Experiment gives unstrained CsAu (CsCl type, Pm-3m) a Debye temperature of 72 K (from Moessbauer data, at 1 bar, Au-197 Moessbauer). With DFT (PBEsol), we obtain for CsAu (Pm-3m) (+1.2% biaxial strain in the (110) plane) a Hill-averaged Poisson ratio of 0.261, an isotropic aggregate VP of 1.800 km s⁻¹, an aggregate shear-wave velocity VS of 1.024 km s⁻¹ and a Debye temperature derived from elastic moduli of 102.3 K.

In experiments on TaV2 (Fd-3m), the Poisson's ratio is 0.375 (300 K, resonant ultrasound spectroscopy) and the Debye temperature is 295 K (polycrystal, from elastic constants, resonant ultrasound spectroscopy). With r2SCAN meta-GGA, we obtain for C15 TaV2 (Fd-3m) a Hill-averaged Poisson ratio of 0.423, an isotropic aggregate VP of 4.900 km s⁻¹, an aggregate shear-wave velocity VS of 1.793 km s⁻¹ and a Debye temperature derived from elastic moduli of 246.0 K.

Calculations on Li₂CuSb (F-43m) with DFT-LDA yield a Hill-averaged Poisson ratio of 0.230, an isotropic aggregate VP of 4.752 km s⁻¹, an aggregate shear-wave velocity VS of 2.816 km s⁻¹ and a Debye temperature derived from elastic moduli of 377.5 K.

With DFT (PBE), we obtain for rocksalt MgS a Hill-averaged Poisson ratio of 0.216, an isotropic aggregate VP of 7.397 km s⁻¹, an aggregate shear-wave velocity VS of 4.453 km s⁻¹ and a Debye temperature derived from elastic moduli of 560.8 K.

Measurements on Li (bcc, Im-3m) find a Poisson's ratio of 0.36 (298 K). With r2SCAN meta-GGA, we obtain for fcc Li a Hill-averaged Poisson ratio of 0.321.

Experimentally, Mg2Si (Fm-3m) has a Poisson's ratio of 0.18 and a Debye temperature of 578 K (from elastic constants, from measured elastic constants). With DFT (PBEsol), we obtain for antifluorite Mg₂Si a Hill-averaged Poisson ratio of 0.187, an isotropic aggregate VP of 7.595 km s⁻¹, an aggregate shear-wave velocity VS of 4.711 km s⁻¹ and a Debye temperature derived from elastic moduli of 559.9 K.

As measured, unstrained CdS (P63mc) has a longitudinal speed of sound of 4.47 km/s. As measured, unstrained CdS (hexagonal, P63mc) has a Poisson's ratio of 0.38 (polycrystal, 293 K) and a Debye temperature of 215 K. As measured, unstrained CdS (hexagonal, point group 6mm, P63mc) has a transverse speed of sound of 1800 m/s, or 1.8 km/s (single crystal, shear mode). With DFT (PBEsol), we obtain for zinc-blende CdS (F-43m) (-1.2% biaxial strain in the (001) plane) a Hill-averaged Poisson ratio of 0.375, an isotropic aggregate VP of 4.203 km s⁻¹, an aggregate shear-wave velocity VS of 1.878 km s⁻¹ and a Debye temperature derived from elastic moduli of 216.7 K.

In experiments on Pb (Fm-3m), the Poisson's ratio is 0.45 (298 K), the longitudinal speed of sound is 2160 m/s, or 2.16 km/s (rolled), the transverse speed of sound is 700 m/s (rolled) and the Debye temperature is 105 K (fcc). Calculations on Pb (Fm-3m) with DFT (PBEsol) yield a Hill-averaged Poisson ratio of 0.381, an isotropic aggregate VP of 2.346 km s⁻¹, an aggregate shear-wave velocity VS of 1.030 km s⁻¹ and a Debye temperature derived from elastic moduli of 111.3 K.

Calculations on antifluorite Li₂Te (Fm-3m) with DFT (PBE) yield a Hill-averaged Poisson ratio of 0.211, an isotropic aggregate VP of 3.868 km s⁻¹, an aggregate shear-wave velocity VS of 2.340 km s⁻¹ and a Debye temperature derived from elastic moduli of 270.5 K.

With DFT (PBEsol), we obtain for pyrite-type MgTe₂ a Hill-averaged Poisson ratio of 0.267, an isotropic aggregate VP of 3.691 km s⁻¹, an aggregate shear-wave velocity VS of 2.080 km s⁻¹ and a Debye temperature derived from elastic moduli of 225.3 K.

In experiments on ScN (Fm-3m), the Debye temperature is 721 K. With DFT (PBE), we obtain for rocksalt ScN a Hill-averaged Poisson ratio of 0.189, an isotropic aggregate VP of 9.845 km s⁻¹, an aggregate shear-wave velocity VS of 6.099 km s⁻¹ and a Debye temperature derived from elastic moduli of 888.6 K.

Calculations on ZnSiN₂ (P3m1) (biaxially strained by -1% in the (10-10) plane) with DFT (PBEsol) yield a Hill-averaged Poisson ratio of 0.295, an isotropic aggregate VP of 8.138 km s⁻¹, an aggregate shear-wave velocity VS of 4.387 km s⁻¹ and a Debye temperature derived from elastic moduli of 670.3 K.

When InP (F-43m) at ambient pressure is measured, the Poisson's ratio is 0.36, the longitudinal speed of sound is 4.99 km/s and the transverse speed of sound is 3.1 km/s. When InP (zincblende, F-43m) at ambient pressure is measured, the Debye temperature is 321 K (300 K). Calculations on cubic InP (F-43m) (under 1 GPa) with DFT (PBEsol) yield a Hill-averaged Poisson ratio of 0.304, an isotropic aggregate VP of 4.863 km s⁻¹, an aggregate shear-wave velocity VS of 2.579 km s⁻¹ and a Debye temperature derived from elastic moduli of 293.6 K.

With DFT-LDA, we obtain for B2 SiRu a Hill-averaged Poisson ratio of 0.315, an isotropic aggregate VP of 7.125 km s⁻¹, an aggregate shear-wave velocity VS of 3.704 km s⁻¹ and a Debye temperature derived from elastic moduli of 536.6 K.

Measurements on AlAs (F-43m) find a Poisson's ratio of 0.3 (zincblende), a Knoop hardness of 5 GPa, a longitudinal speed of sound of 5.7 km/s (approximate, derived from GaAs/AlAs superlattice line frequencies with elastic model, along growth axis, Raman folded acoustic phonons) and a Debye temperature of 417 K (sphalerite). Calculations on zincblende AlAs (F-43m) with DFT (PBEsol) yield a Hill-averaged Poisson ratio of 0.267, a hardness (Vickers, empirical estimate) of 6.013 GPa, an isotropic aggregate VP of 5.811 km s⁻¹, an aggregate shear-wave velocity VS of 3.278 km s⁻¹ and a Debye temperature derived from elastic moduli of 382.7 K.

Experiment gives ZnO (P63mc) a Poisson's ratio of 0.358 (single crystal) and a Debye temperature of 416 K. Experiment gives ZnO (hexagonal, point group 6mm, P63mc) a longitudinal speed of sound of 6400 m/s (single crystal, extensional mode). Experiment gives ZnO (wurtzite, P63mc) a transverse speed of sound of 2.833 km/s (single crystal, 293 K, Hill average from single-crystal constants, ultrasonic pulse). Calculations on rocksalt ZnO (Fm-3m) with DFT (PBEsol) yield a Hill-averaged Poisson ratio of 0.336, an isotropic aggregate VP of 6.367 km s⁻¹, an aggregate shear-wave velocity VS of 3.167 km s⁻¹ and a Debye temperature derived from elastic moduli of 495.1 K.